Computed values

According to MEAM (force field), Mn2FeNi9 [Cmmm] has a bulk modulus of 180 GPa. According to DFT (PBE), α-cristobalite silica [P4_12_12] has a Debye temperature from elastic wave velocities of 559.1 K. As measured, it has a Debye temperature of 475 K (α-cristobalite, calorimetric, low-temperature limit, approximate). According to DFT (PBE), rhombohedral ZrNbN2 [R-3m] has a unit-cell edge length a of 3.191 Å, a c-axis lattice parameter of 15.54 Å, a volumetric mass density of 7.712 g/cm^3 and an average nearest-neighbor distance of 2.246 Å. According to PBE0@PBE, monoclinic Si2GeO6 [C2] (-0.75% axial strain in the [100] direction) has a computed smallest valence-to-conduction band gap at the same k-point of 7.482 eV. According to SCAN, alpha-Ga2O3 [R-3c] has a computed band gap E_g of 2.92 eV. Experimentally, Ga2O3 (R-3c) has a band gap of 5.1 eV (α, corundum). At the revPBE level, rhombohedral Nb3Mo3Al2 [R32] ((0001) plane strained biaxially by -2%) shows an atomic volume of 16.2 Å³ per atom. At the DFT (PBEsol) level, rhombohedral Hf2FePt3 [R-3m] shows a unit-cell edge length a of 5.242 Å, a c-axis lattice parameter of 12.18 Å, a volumetric mass density of 17.16 g/cm^3 and an average nearest-neighbor distance of 2.661 Å. According to DFT (PBEsol), CdZn2P2 [P-42m] has an enthalpy of formation of 0.09 eV atom⁻¹. According to DFT (PBEsol), orthorhombic MoAg [Cmmm] (uniaxial [100] strain of +3%, laterally clamped) has a mean density of states in a window of roughly ±0.2 eV centred on E_F of 0.719 states/eV per atom and a mean Fermi velocity ⟨v_F⟩ of 5.451 10⁵ m/s. At the PBE+D3(BJ) level, hexagonal AlTaSe4 [P-6m2] (pressurized to 1 GPa) shows a mean density of states in a window of roughly ±0.4 eV centred on E_F of 0.672 states/eV per atom. At the HSE06@PBE level, tetragonal BaPdF4 [I4/mcm] shows a computed band gap E_g of 3.49 eV. At the DFT (PBEsol) level, anti-CdCl2-type cesium oxide ((0001) plane strained biaxially by +1.2%) shows an E_strain of 0.817 meV atom⁻¹ and a half-trace of the in-plane stress tensor (compression negative) of 0.322 GPa. According to r2SCAN meta-GGA, orthorhombic TeSe3 [Fmmm] has an enthalpy of formation of 0.20 eV atom⁻¹. At the Stillinger-Weber (force field) level, Cd5S3Se2 [R3m] (+1% biaxial strain in the (0001) plane) shows an E_strain of 2.034 meV atom⁻¹ and a half-trace of the in-plane stress tensor (compression negative) of 1.239 GPa. At the r2SCAN meta-GGA level, 6H-SiC [P63mc] (started as P63mc) (remark: doubtful: it includes the strain energy of another functional's geometry) shows an enthalpy of formation of -0.36 eV atom⁻¹. When it is measured, the formation enthalpy is -65.2 kJ/mol (6H, 298 K). According to DFT (PBEsol), hexagonal WO3 [P6/mmm] (+1.6% uniaxial strain along [0001]) has a computed band gap E_g of 0.54 eV. In experiments on WO3 (hexagonal, P6/mmm), the band gap is 2.74 eV (nanostructure, UV-vis diffuse reflectance). According to DFT (PBE), rhombohedral ZrGeN2 [R-3m] has an atomic volume of 13.1 Å³ per atom. According to DFT (PBEsol), TiWNb2Co8 [P3m1] has an atomic volume of 11.9 Å³ per atom. According to HSE06 hybrid DFT, trigonal In4Se3S [P3m1] has a computed band gap E_g of 1.26 eV. At the DFT (PBEsol) level, polar orthorhombic hafnium oxide [Pca2_1] shows a maximum distance from O to its first-shell neighbors of 2.214 Å. At the rVV10 level, tetragonal PbPtHfO4 [I4mm] shows an enthalpy of formation of -1.58 eV atom⁻¹. At the PBEsol+D3 level, tetragonal Ba2Zn3As2O2 [I4/mmm] ((100) plane strained biaxially by +1.5%) shows a computed smallest valence-to-conduction band gap at the same k-point of 0.399 eV. At the DFT (PBEsol) level, orthorhombic EuZnSi [Immm] shows a net spin moment of 2.32 μB per atom. According to DFT-LDA, hexagonal TaSTe [P-6m2] has an atomic volume of 21.2 Å³ per atom.